Computed values

LiInGeS4 (No. 82) by WC => V/N 23.5 Å³/atom
LiSr2CuO4 (No. 123) by vdW-DF2 => V/N 14.4 Å³/atom
ThZrTiO6 (No. 8) by GGA-PBEsol => V/N 13.6 Å³/atom
CdB2O4 (I4/m), -3.6% uniaxial strain along [001] by GGA-PBEsol => V/N 9.9 Å³/atom
Au2GaSn2 (Cmc21) by SevenNet-l3i5 (machine-learned potential) => V/N 25.2 Å³/atom
Mg4Pt2PdZn (No. 166) by GGA-PBEsol => V/N 15.7 Å³/atom
RuN3O3Br (No. 186) by r2SCAN+D3(BJ) => V/N 18.4 Å³/atom
VMnAl2 (No. 123), +3% (001) biaxial strain by GGA-PBEsol => V/N 13.5 Å³/atom
CsCaSbCl6 (No. 149), +1% (0001) biaxial strain by optB88-vdW => V/N 35.0 Å³/atom
Cs3ErV2O8 (No. 164) by PET-OMat-S (machine-learned potential) => V/N 19.8 Å³/atom
Fe2AlB2 (Cmmm), +3.6% uniaxial strain along [100] by MS-PBEl => V/N 9.3 Å³/atom [experiment: unstrained Fe2AlB2 (Cmmm): volume 9.28 Å³/atom (diffraction)]
HfTiNb2Si4 (No. 47) by HSE06 hybrid DFT => V/N 15.8 Å³/atom
SnPtS4 (No. 156), -1% (0001) biaxial strain by rev-vdW-DF2 => V/N 20.9 Å³/atom
Sc4BiSe3 (No. 47), uniaxial strain ∥ [010]: +2.4% by GGA-PBEsol => V/N 21.7 Å³/atom
Ag4CuNiSn2 (Pm), -0.5% uniaxial strain along [100] by r2SCAN meta-GGA => V/N 17.1 Å³/atom
CaPt5 (No. 191) by GGA-PBEsol => V/N 17.8 Å³/atom
Sr3Zn4Si2 (No. 12) by GGA-PBEsol => V/N 23.4 Å³/atom
NbWTi2O8 (No. 21) by GGA-PBEsol => V/N 11.2 Å³/atom
EuAu (No. 63), -1.6% (001) biaxial strain by r2SCAN meta-GGA => V/N 26.6 Å³/atom
Mn3Co4Ge (No. 65) by GGA-PBEsol (remark: doubtful: it relaxed to a cell whose proportions differ from the given one's by over 8%) => V/N 11.2 Å³/atom
ordered Cd0.5Zn0.5Pd (No. 225) by HSE06 hybrid DFT => V/N 15.8 Å³/atom
Ruddlesden-Popper Ba2ZrO4 (No. 139), uniaxial strain ∥ [001]: +1% by PET-MAD-S 1.6 (machine-learned potential) => V/N 17.0 Å³/atom [experiment: unstrained Ba2ZrO4 (I4/mmm): volume 17.16 Å³/atom (diffraction)]
MnFeCo2Ni4 (Pmm2), -3% biaxial strain in the (001) plane by GGA-PBEsol => V/N 10.4 Å³/atom
Rb3CoH6 (Fm-3m), +2.4% biaxial strain in the (111) plane by HSE06 hybrid DFT => V/N 16.1 Å³/atom
Rh5Ag (No. 65) by DFT-LDA => V/N 13.8 Å³/atom
montroydite (mercury(II) oxide) (No. 62), uniaxial strain ∥ [100]: +1.5% by r2SCAN+D3(BJ) => V/N 16.2 Å³/atom [experiment: unstrained HgO (Pnma): volume 16.07 Å³/atom (diffraction)]
Y8FeSb3Te4 (No. 166) by MACE-MPA-0 (machine-learned potential) => V/N 29.5 Å³/atom
Cd2SnGeAs2Sb2 (No. 1) by GGA-PBEsol => V/N 29.2 Å³/atom
BiGaO3 (No. 99) by rev-vdW-DF2 => V/N 13.1 Å³/atom
33R-SiC (R3m), -1.2% biaxial strain in the (10-10) plane by Vashishta (force field) => V/N 10.1 Å³/atom [experiment: unstrained SiC (P3m1): volume 10.34 Å³/atom (diffraction)]
C4H5ClN2O4 (No. 14), P = 6 GPa by HSE06+D3 => V/N 8.4 Å³/atom [experiment: C4H5ClN2O4 (P21/c) at ambient pressure: volume 10.63 Å³/atom (294 K, diffraction)]
TiZrTaSe6 (No. 156) by r2SCAN+rVV10 => V/N 23.2 Å³/atom